First-principles data

At the GFN1-xTB (tight binding) level, cubic titanium disulfide ((110) plane strained biaxially by -2%) shows a volume of 18 A^3/atom. Measurements on unstrained TiS2 (C2/m) find a volume of 39.12 Å³/atom (diffraction).